At the r2SCAN level, delafossite ScCuO₂ (space group R3̄m) shows a volume of 12.8 Å³/atom. When it is measured, the volume is 12.75 Å³/atom (diffraction).

At the PET-MAD-S 1.6 (machine-learned potential) level, TaNbSi₂ (space group P6̄m2) shows a volume of 20.8 Å³/atom.